{"formula": "Sn2Ta2O7", "sg": "C2/c", "xc": "HSE06", "theoretical smallest direct gap [eV]": 2.29}
{"formula": "monoclinic Na3ScF6", "xc": "r²SCAN+rVV10", "E_form [eV/atom]": -3.55}
{"formula": "LiPN2", "sg": "I-42d", "case": "(102) facet", "xc": "r2SCAN", "surface energy σ [J/m²]": 2.46}
{"formula": "GaAlAs2O8", "sg": "P-1", "case": "(01-1) surface", "xc": "HSE06, with the vacuum from r²SCAN+rVV10", "E_vac − E_CBM (HSE06, most stable face) [eV]": 5.46}
{"formula": "LaAcCoAlO6", "sg": "P4_2/mmc", "xc": "r2SCAN", "mass density [g/cc]": 8.15, "energy above the convex hull of competing phases [meV atom⁻¹]": 6, "E_coh per atom [eV/atom]": 6.35}
{"formula": "CsInSe2", "sg": "R-3m", "case": "NM calculation", "xc": "r²SCAN+rVV10", "mass density [g/cc]": 5.59, "E_coh per atom [eV/atom]": 3.24}
{"formula": "ordered Hg0.5Zn6.5GaAlS8Cl4", "sg": "P-4", "xc": "r²SCAN+rVV10", "shear modulus μ [GPa]": 20, "Young's modulus E [GPa]": 51}
{"formula": "Ni2Cu2Zn3Sn", "sg": "I-42d", "case": "(110) facet", "xc": "the study of adsorption in HSE06+D4 (starting from r²SCAN's structures)", "energy of adsorption of hydrogen from D4-corrected HSE06 [eV]": -0.46}
{"formula": "Na3CuNb4O12", "sg": "R-3", "xc": "r2SCAN", "theoretical Eg [eV]": 1.48}
{"formula": "K2CN2", "sg": "C2/m", "xc": "r²SCAN+rVV10", "total magnetic moment per atom [μB per atom]": 0.00}
{"formula": "Fe2RuRh3Sn2", "sg": "Pn-3m", "case": "(110) facet", "xc": "r2SCAN", "surface energy σ [J/m²]": 1.47}
{"formula": "Ba11Bi4Te5", "sg": "Cc", "xc": "r²SCAN+rVV10", "mass density [g/cc]": 5.77, "energy above the convex hull of competing phases [meV atom⁻¹]": 58, "E_coh per atom [eV/atom]": 3.98}
{"formula": "V3Si", "sg": "P4_2/n", "xc": "r2SCAN", "shear modulus μ [GPa]": 52, "Young's modulus E [GPa]": 143, "measured": "V3Si (Pm-3n): Young's modulus 213 GPa (ultrasonic)"}
{"formula": "CaZnMn2N4", "sg": "R3m", "xc": "r2SCAN", "mass density [g/cc]": 5.42, "energy above the convex hull of competing phases [meV atom⁻¹]": 71, "E_coh per atom [eV/atom]": 4.19}
{"formula": "Li4RhH5", "sg": "I4/m", "case": "(101) facet", "xc": "r2SCAN", "work function [eV]": 2.19}
{"formula": "CsTa8Ga2Sb4", "sg": "P4/mmm", "xc": "r2SCAN", "incompressibility [GPa]": 61}
{"formula": "NbVN3", "sg": "Cmcm", "case": "(132) surface", "xc": "r2SCAN", "work function [eV]": 4.47}
{"formula": "SrCu9Al4", "sg": "I4/mcm", "case": "(111) facet", "xc": "r2SCAN", "surface energy σ [J/m²]": 1.51}
{"formula": "ScNbCN", "sg": "R3m", "case": "dilute Cu solute", "xc": "r2SCAN", "E_sol(Cu) [eV]": 2.29, "enthalpy of solution of Cu at saturation [eV]": 2.29, "Cu-induced volume change per dopant atom [Å³]": 0.3, "excess of the dissolution enthalpy at saturation over its element-referenced value [eV]": 0.00}
{"formula": "TlBa6Ru4NbO18", "sg": "P-3m1", "xc": "r²SCAN+rVV10", "E_form [eV/atom]": -2.28}
{"formula": "Ti4Hg2TlC3", "sg": "R3m", "xc": "r2SCAN", "mass density [g/cc]": 9.20, "E_coh per atom [eV/atom]": 5.10, "N(EF) [per eV per atom]": 0.443}
{"formula": "double perovskite Sr2LuNbO6", "case": "(110) facet", "xc": "r2SCAN", "surface energy σ [J/m²]": 1.21}
{"formula": "SbB3S6", "sg": "P-1", "xc": "r²SCAN+rVV10", "mass density [g/cc]": 2.47, "energy above the convex hull of competing phases [meV atom⁻¹]": 7, "E_coh per atom [eV/atom]": 4.43}
{"formula": "LaPd4AuSi", "sg": "P4/mmm", "xc": "r2SCAN", "mass density [g/cc]": 10.54, "energy above the convex hull of competing phases [meV atom⁻¹]": 145, "E_coh per atom [eV/atom]": 4.72, "N(EF) [per eV per atom]": 0.34}
{"formula": "Ti6N7", "sg": "P-3m1", "xc": "r2SCAN", "E_form [eV/atom]": -1.68}
{"formula": "SbO(AsO4)", "sg": "P212121", "case": "(010) surface", "xc": "r²SCAN+rVV10", "VBM depth below vacuum (semi-local functional) [eV]": 9.78, "semi-local DFT electron affinity (EA) [eV]": 6.87}
{"formula": "KPt2B", "sg": "P4/mmm", "xc": "r²SCAN+rVV10", "mean atomic volume [Å³ per atom]": 21.7}
{"formula": "KNaLa2TiVO8", "sg": "P4mm", "xc": "r2SCAN", "mass density [g/cc]": 4.96, "energy above the convex hull of competing phases [meV atom⁻¹]": 34, "E_coh per atom [eV/atom]": 6.09}
{"formula": "YAuGe", "sg": "P6_3mc", "xc": "r2SCAN", "mass density [g/cc]": 9.48, "energy above the convex hull of competing phases [meV atom⁻¹]": -98, "E_coh per atom [eV/atom]": 4.73, "N(EF) [per eV per atom]": 0.13}
{"formula": "V3Ni4", "sg": "I4/mmm", "xc": "r2SCAN", "remark": "the magnetic order is undecided", "total magnetic moment per atom [μB per atom]": 0.08}
{"formula": "InGaTiO5", "sg": "Pnma", "xc": "r²SCAN+rVV10", "mean atomic volume [Å³ per atom]": 10.8}
{"formula": "ordered Hf0.75Zr0.25O2", "sg": "P-1", "xc": "G0W0@r²SCAN", "theoretical G₀W₀ quasiparticle band gap [eV]": 6.01}